Calculated properties

Mg2PBr (No. 156) / LDA / calculated band gap: 1.60 eV
NbWSSe3 (No. 156), (0001)-plane biaxial strain: +1%, cell clamped out of plane / r²SCAN+rVV10 / calculated band gap: 0.00 eV
spherocobaltite (CoCO3) / LDA+U / calculated band gap: 1.91 eV
HfSiO4 (No. 65) / PBEsol+U / calculated band gap: 1.69 eV; vs expt.: HfSiO4 (amorphous): band gap 6.0 eV
HfSnSi2O8 (No. 119), same cell size and shape as HfGeSi2O8 / PBEsol / calculated band gap: 3.14 eV
WMoS4, sheet / PBE0@PBE / calculated band gap: 2.97 eV
LiTaO3 (No. 63) / PBE / calculated band gap: 3.75 eV; vs expt.: LiTaO3 (near-stoichiometric ferroelectric LiTaO3, R3c): optical gap 4.7 eV (UV-visible-NIR absorption)
BaFe2TiO6 (No. 146), uniaxial ε_[0001] = +2%, ε_⊥ = 0 / HSEsol / calculated band gap: 2.94 eV
InGaAlAs3 (No. 156) / r2SCAN / calculated band gap: 0.61 eV
Cd4S2SeTe (No. 156) / PBE0 / calculated band gap: 1.31 eV
SnS (Pnma), -1% uniaxial strain along [001] / PBE / calculated band gap: 0.59 eV; vs expt.: unstrained SnS (orthorhombic, Pnma): band gap 1.07 eV (ceramic)
CuGaSSe (No. 156) / PBE+D3(BJ)-ATM / calculated band gap: 0.00 eV; vs expt.: CuGaSSe (I-42d): optical gap 1.92 eV (absorption)
Sn5SiGe6 (No. 156), biaxially strained by -2% in the (11-20) plane / LDA / calculated band gap: 0.00 eV
Cs3BiSbBr9 (No. 156), uniaxial strain ∥ [1-100]: -2.4% / PBE / calculated band gap: 2.33 eV
ZrBrCl (P4/nmm), on the lattice of TiBrCl / LDA / calculated band gap: 0.00 eV
HfSnS2Se2 (Pm), +2.4% biaxial strain in the (100) plane / r2SCAN / calculated band gap: 0.00 eV
Ba2TiSnO6 (No. 225), pressurized to 6 GPa / PBEsol (remark: doubtful) / calculated band gap: 3.19 eV
rutile SnO2 (P42/mnm) / PBE / calculated band gap: 0.20 eV; vs expt.: band gap 3.5 eV (approximate)
Na2LiNi3O6 (No. 2), biaxially strained by -4.5% in the (010) plane / PBEsol / calculated band gap: 0.00 eV
pyrochlore Cd2Ta2O7 / PBE / calculated band gap: 2.12 eV; vs expt.: band gap 3.35 eV
AlTaO4 (Cmmm) / GW (G0W0@LDA) / calculated band gap: 3.76 eV
AgCuSn (No. 156), same cell size and shape as AgCuAl / PBEsol / calculated band gap: 0.00 eV
wurtzite AlAs (No. 186) / GW (G0W0@PBE) / calculated band gap: 2.39 eV; vs expt.: AlAs (zinc blende, F-43m): band gap 2.15 eV (300 K, indirect)
pyrargyrite (Ag3SbS3) (No. 161), pressurized to 0.5 GPa / HSE06 / calculated band gap: 1.65 eV; vs expt.: Ag3SbS3 (pyrargite, R3c) at ambient pressure: optical gap 1.93 eV (single crystal, 300 K, absorption edge)